According to WC, ZnGeTe [P3m1] has a volume of 21.9 Å³/atom. According to DFT (r2SCAN), ScAg$_{3}$AsPO$_{8}$ [Cm] has a volume of 13.0 Å³/atom. According to DFT (PBEsol), Ga$_{5}$AlP$_{4}$As$_{2}$ [Cm] has a volume of 21.0 Å³/atom. According to SevenNet-l3i5 (machine-learned potential), BaSrIrO$_{4}$ [Cmcm] has a volume of 15.1 Å³/atom. At the DFT (r2SCAN) level, La$_{2}$PoTe [P4/mmm] shows a volume of 35.5 Å³/atom. According to PET-OMAD-S (machine-learned potential), V$_{8}$Ir [I4/mmm] has a volume of 13.0 Å³/atom. At the DFT (PBEsol) level, CoPd$_{3}$ [R-3m] shows a volume of 13.7 Å³/atom. At the rev-vdW-DF2 level, Sn3GeS4Se2Te2 [Cm] shows a volume of 26.0 Å³/atom. At the DFT (r2SCAN) level, Mg$_{2}$SnGe$_{2}$O$_{8}$ [C2/m] shows a volume of 10.9 Å³/atom. According to DFT (PBEsol), BeCd4SSe4 [R3m] has a volume of 25.1 Å³/atom. At the SOGGA level, LaRu$_{2}$SiP [Fmm2] shows a volume of 16.7 Å³/atom. At the hybrid DFT (HSE06) level, Tl$_{2}$ZnF$_{4}$ [I4/mmm] shows a volume of 17.5 Å³/atom. According to DFT (r2SCAN), FeZn3 [I4/mmm] (remark: doubtful) has a volume of 13.1 Å³/atom. According to rev-vdW-DF2, Zr$_{2}$TaTe$_{6}$ [C2/m] has a volume of 28.6 Å³/atom. According to DFT (PBEsol), YbRu2Si2 [I4/mmm] has a volume of 16.2 Å³/atom. According to DFT (PBEsol), MgLa$_{2}$ [Cmcm] has a volume of 31.6 Å³/atom. At the DFT (LDA) level, Sn$_{3}$S$_{4}$Se$_{2}$ [C2/m] shows a volume of 22.6 Å³/atom. At the PET-OMAD-S (machine-learned potential) level, Pt$_{4}$As$_{7}$N [R3] shows a volume of 16.9 Å³/atom. At the DFT (PBEsol) level, rocksalt GaP [Fm-3m] shows a volume of 16.4 Å³/atom. As measured, GaP (F-43m) has a volume of 20.24 Å³/atom (diffraction). According to hybrid DFT (HSE06), CsRbBa$_{2}$AsSb [P4mm] has a volume of 49.0 Å³/atom. At the DFT (r2SCAN) level, Y2NiGe [P21/m] shows a volume of 21.7 Å³/atom. According to DFT (r2SCAN), ZnInSiN$_{3}$ [Cc] has a volume of 11.8 Å³/atom. At the DFT (PBEsol) level, ordered Si$_{0.625}$Ge$_{0.375}$N$_{2}$ [P-1] shows a volume of 7.8 Å³/atom. According to DFT (PBEsol), OsBiSe [P2$_{1}$/c] has a volume of 21.0 Å³/atom.